DFT results

| formula | symmetry | system | theory | remark | calculated minimum direct band gap [eV] | experimental value |
|---|---|---|---|---|---|---|
| GeBi3SbTe7 | No. 156 | at 4 GPa | HSE06 hybrid DFT | doubtful: the step to a band edge, which was taken from another method's bands, may not hold here | 0.393 | - |
| ordered In0.375Al0.625P | No. 156 | - | HSE06@PBE | - | 2.108 | - |
| Pt3Ta2Se8 | Pbam | -3% biaxial strain in the (001) plane, other dimensions held | DFT (PBE) | - | 0.686 | - |
| Sn2SiGeO8 | Cmmm | - | HSE06@PBE | - | 3.314 | - |
| LiBiGe2O6 | No. 123 | - | r2SCAN meta-GGA | - | 2.181 | - |
| ordered Mg0.5Cd0.5SnO2 | No. 6 | - | HSE06@PBE | - | 1.951 | - |
| monoclinic ZrO2 | P21/c | +3% biaxial strain in the (001) plane | DFT-LDA | - | 3.430 | unstrained ZrO2 (monoclinic, P21/c): smallest direct gap 5.3 eV (electron energy loss spectroscopy) |
| CdSnCl4 | No. 12 | using the PbSnCl4 cell parameters | HSE06 hybrid DFT | - | 4.071 | - |
| Bi3InSe3Te3 | - | sheet | HSE06 hybrid DFT | - | 1.569 | - |
| chalcopyrite cadmium silicon arsenide | No. 122 | - | PBE+D3(BJ) | - | 0.636 | band gap 1.6 eV |
| ordered AlSe0.75S0.25 | No. 156 | using the Ga4Se3S cell parameters | HSE06@PBE | - | 2.725 | - |
| MgGa2GeN4 | No. 25 | biaxially strained by -1% in the (001) plane | HSE06@PBE | - | 2.409 | - |
| Cd2HgTe3 | No. 156 | - | DFT (PBE) | doubtful: the gap is so narrow that the bands may be crossed or inverted | 0.038 | - |
| aluminium sulphide | No. 167 | biaxially strained by +3% in the (0001) plane | HSE06@PBE | - | 3.429 | unstrained Al2S3 (α, P61): band gap 4.1 eV (300 K) |
| titania | No. 137 | at 4 GPa | PBEsol+U | - | 2.694 | TiO2 (anatase, I41/amd) at ambient pressure: smallest direct gap 3.5 eV |
| Tl5RbCl5Br | No. 47 | biaxially strained by -2.4% in the (001) plane | B3LYP | - | 3.793 | - |